Simulation summary

1. PbBr2, Sb substituting for Pb in a sheet, 6.25% Sb: PBE ionization potential (IP) 4.5 eV
2. B1 ZrN, (001) slab, 11.5 Å thick layer: PBE N(E) within ~0.2 eV of EF 0.349 states/eV per atom
3. InAlSb2 [Cm], neutral Sb vacancy (site 2 of 6), 36-atom cell: PBEsol (remark: doubtful) net spin magnetization integrated over the cell 0.219 μB, highest spin moment of any atom 0.010 μB
4. Co-Cu compound CoCu [C2/m, monoclinic], (100) slab, 12.1 Å thick layer: PBEsol net magnetic moment μ 0.8 μB per atom
5. molybdenum ruthenium silicide MoRuSi [F-43m, cubic], (110) slab, 6.1 Å thick layer: PBEsol vacuum work function 4.4 eV
6. CsTlClBr [P4mm, tetragonal], (110) slab, 6.9 Å thick layer: HSE06@PBE CBM depth below vacuum 1.4 eV
7. FeSi-type ReSi, Mn atom occupying a Re lattice site, 1 out of 16: PBEsol N(E) within ~0.4 eV of EF 0.612 states/eV per atom, spin polarization near the Fermi level -3.19 %, net spin magnetization integrated over the cell 1.353 μB, highest spin moment of any atom 1.253 μB
8. FeCo3B2 [Fmm2], (110) surface, 3.6 Å film: PBE net magnetic moment μ 1.0 μB per atom
9. Al4P2AsSb [R3m, rhombohedral], (11-20) slab, 6.1 Å thick layer: LDA ionization potential (IP) 5.3 eV
10. titanium molybdenum carbide TiMoC [P3m1, trigonal]: PET-OMat-S (machine-learned potential) ΔHf -0.5 eV atom⁻¹
11. hafnium telluride HfTe5 [Cmcm, orthorhombic], isolated sheet, layer count 2: HSE06 (remark: doubtful: the step to a band edge, which was taken from another method's bands, may not hold here) calculated Eg (direct) 0.204 eV; vs observed: bulk HfTe5 (Cmcm): band gap = 0.01 eV (single crystal, 4.2 K, magneto-infrared Landau level spectroscopy)
12. cobalt nickel silicide Co4NiSi10 [C2/m, monoclinic], Ga atom occupying a Si lattice site (site 4 of 5), 1 out of 30: PBE substitution energy E_sub 0.4 eV
13. In-Co compound InCo [Pm-3m, cubic], (110) slab, 8.7 Å thick layer: vdW-DF-cx (remark: doubtful: it includes the strain energy of another functional's geometry) surface energy 1.5 J m⁻²
14. alpha-Si3N4 [P31c], neutral N vacancy (site 1 of 4), 28-atom cell: HSEsol calculated largest Eg near the Fermi energy 1.808 eV, calculated electronic gap between occupied and empty levels 1.302 eV, net spin magnetization integrated over the cell 1 μB, highest spin moment of any atom 0.223 μB; vs observed: undoped Si3N4 (P31c): optical gap = 5.6 eV (powder, diffuse reflectance edge)
15. Al4GeO8 [C2/m], (001) surface, 15.1 Å film: vdW-DF-cx (remark: doubtful: it includes the strain energy of another functional's geometry) surface energy 2.1 J m⁻²
16. costibite (CoSbS): PBEsol V/N 16 Å^3/atom; vs observed: volume = 17.15 Å³/atom (diffraction)
17. gallium aluminum sulfide GaAlS3 [C2/m, monoclinic], (001) slab, 6.9 Å thick layer: PBE CBM depth below vacuum 4.8 eV
18. tin lead oxide Sn3PbO4, neutral Sn-site vacancy (site 2 of 2) in a sheet, 32-atom host supercell: PBEsol thickness d from the bottommost to the topmost atom 2.974 angstrom, average outward displacement of the defect's nearest neighbors 0.088 angstrom, maximum atomic displacement in the host lattice 1.116 angstrom
19. In3Sb2P [I-4m2, tetragonal]: PET-OMat-S (machine-learned potential) (remark: doubtful: the cell and its end members may not have kept one structure) E_mix (ref. InSb and InP, both F-43m) 37.27 meV atom⁻¹
20. Bi2O2Se [I4/mmm, tetragonal], neutral Bi-site vacancy, vs. pure elements, 25 atoms/cell: SevenNet-0 (machine-learned potential) E_f 3.4 eV
21. CoPtNi2Si4 [P21/m], (001) surface, 7.7 Å film: r2SCAN+rVV10 N(E) within ~0.2 eV of EF 0.426 states/eV per atom
22. Ti-Nb-Ru-Al compound TiNbRu4Al2 [R-3m, rhombohedral], (10-10) slab, 6.3 Å thick layer: PBE calculated band gap 0.0 eV
23. lithium manganese oxide LiMnO2 [P2/c, monoclinic]: PBEsol unit-cell edge length a 2.772 angstrom, lattice parameter b 5.687 angstrom, c-axis length 5.328 angstrom
24. hafnium titanium silicide HfTiSi2 [P21/m, monoclinic], (010) slab, 7.4 Å thick layer: LDA N(E) within ~0.2 eV of EF 0.591 states/eV per atom
25. cadmium tin sulfide CdSnS2 [R3m, rhombohedral], isolated sheet, layer count 2: r2SCAN+D3(BJ) (remark: doubtful) CBM depth below vacuum 5.7 eV
26. Sn2GeSi5 [Cm, monoclinic], neutral Sn-site vacancy (next to 1 Ge, 2 Si and 1 Sn), vs. pure elements, 32 atoms/cell: r2SCAN E_f 2.3 eV
27. K2SbNbO6 [Fm-3m, cubic]: LDA ΔHf -2.4 eV atom⁻¹
28. Zn2SeTe [R3m, rhombohedral], (11-20) slab, 6.3 Å thick layer: PBE0@PBE calculated Eg (direct) 3.281 eV; vs observed: bulk ZnSe0.5Te0.5 (alloy, F-43m): band gap = 2.3 eV
29. RuP [Pnma], (100) surface, 5.5 Å film: PBEsol surface energy 2.5 J m⁻²
30. orthorhombic PtGe, (100) slab, 5.7 Å thick layer: PBEsol mean nearest-neighbour (NN) spacing 2.479 angstrom, film thickness (nucleus to nucleus) 4.821 angstrom, minimum nearest-neighbour distance 2.476 angstrom
31. CsICl2 [R-3m, rhombohedral], (11-20) slab, 9.0 Å thick layer: PBE+D3 CBM depth below vacuum 3.5 eV
32. GeSi3C [P1, triclinic], S atom occupying a C lattice site (next to 3 Ge and 1 Si), 1 out of 6: PBEsol N(E) within ~0.4 eV of EF 0.144 states/eV per atom